DFT results

Within DFT-HSE06, Sr2HgSn (space group Pm-3m) is found to have a calculated band gap of 0.00 eV. Within HSE06@PBE, PbZn5Te6 (space group P3m1) is found to have a calculated band gap of 1.16 eV. CuAgSc2S3Te (space group Cm) was studied in rMS-RPBEl, where its calculated band gap equals 1.27 eV. Within DFT-HSE06, Si2H7NS (space group Cc) ((001) biaxial strain, ε∥ = +1.5%, ε⊥ = 0) is found to have a calculated band gap of 4.04 eV. Within DFT-HSE06, LuAuSnS3 (space group Cmcm) is found to have a calculated band gap of 1.29 eV. Ta3Cr2Mo4 (space group P-3m1) ([1-100] axis strained uniaxially by +2.25%) was studied in DFT-HSE06, where its calculated band gap equals 0.00 eV. Within PBEsol+DMFT, C14H24N2NiO15P4 (space group C2/c) (-2% biaxial strain in the (001) plane) is found to have a calculated band gap of 3.10 eV. Within HSE03, BaAg2GeSi (space group I4mm) is found to have a calculated band gap of 0.00 eV. Within DFT-HSE06, K4Ag3AuZr2S8 (space group C2) ([001] axis strained uniaxially by +0.8%) is found to have a calculated band gap of 2.62 eV. Within DFT-HSE06, CuFeCoSnGe (space group Pmma) (spin spiral with a rotation angle of 90°) is found to have a calculated band gap of 0.00 eV. Within PBEsol+D3(BJ)+U, BaZnGe2O6 (space group R-3) is found to have a calculated band gap of 3.23 eV. Ag2Cu2AlInGa2Se4Te4 (space group C2) (+2% biaxial strain in the (100) plane) was studied in DFT-r2SCAN, where its calculated band gap equals 0.55 eV. Within DFT-PBEsol, orthorhombic barium silicide ((100) biaxial strain, ε∥ = +3.6%, ε⊥ = 0) is found to have a calculated band gap of 0.72 eV. Experimentally, unstrained BaSi2 (Pnma) has a band gap of 1.3 eV. diindium selenide (space group Pnnm) was studied in DFT-HSE06, where its calculated band gap equals 0.00 eV. Cd2MgS3 (space group Cc) was studied in DFT-HSE06, where its calculated band gap equals 2.74 eV. Within DFT-HSE06, MgIn (space group C2/m) is found to have a calculated band gap of 0.00 eV. Ba2NiCuAs2 (space group P-6m2) was studied in DFT-HSE06, where its calculated band gap equals 0.00 eV. MgPb3SnSe5 (space group R3m) was studied in DFT-HSE06, where its calculated band gap equals 0.50 eV. Within DFT-HSE06, TlAlO2 (space group Ima2) is found to have a calculated band gap of 3.73 eV. Within DD-r2SCANH, Ca3PSb (space group Pmmn) is found to have a calculated band gap of 1.50 eV. MgZnAl4Se8 (space group R3m) was studied in DFT-HSE06, where its calculated band gap equals 1.71 eV. Within MS-B86bl, Nb3VAu2 (space group P-1) is found to have a calculated band gap of 0.00 eV. Pt2PbGa2 (space group P6_3/mmc) was studied in DFT (LDA), where its calculated band gap equals 0.00 eV. Within r2SCAN-L, NiS2 (space group P63mc) is found to have a calculated band gap of 0.00 eV. Experiment gives NiS2 (cubic pyrite, Pa-3) a band gap of 0.3 eV (300 K, optical studies). Within r2SCAN0, anticotunnite lithia is found to have a calculated band gap of 8.92 eV. When Li2O (Fm-3m) is measured, the band gap is 8.0 eV. Within RS-DDH, HfTiMo2O10 (space group P-1) (+2.4% uniaxial deformation along [001], cell otherwise fixed) is found to have a calculated band gap of 4.28 eV. Ta2V3W (space group R-3m) (+2% (11-20) biaxial strain) was studied in HISS+SOC, where its calculated band gap equals 0.00 eV. LiSc2OsO6 (space group P2_1/c) ((001) biaxial strain, ε∥ = +1.5%, ε⊥ = 0) was studied in DFT-HSE06, where its calculated band gap equals 1.99 eV. LiHg2TlSe4 (space group I-42m) was studied in DFT-HSE06, where its calculated band gap equals 0.86 eV. tin sesquiselenide (space group R-3) was studied in MS-B86bl, where its calculated band gap equals 0.00 eV. CoCu2 (space group P-3m1) was studied in DFT-HSE06, where its calculated band gap equals 0.00 eV. Within evGW0@r2SCAN, Rb2CdGeSe4 (space group I-4) (in the unit cell of K2CdGeSe4) is found to have a calculated band gap of 3.35 eV.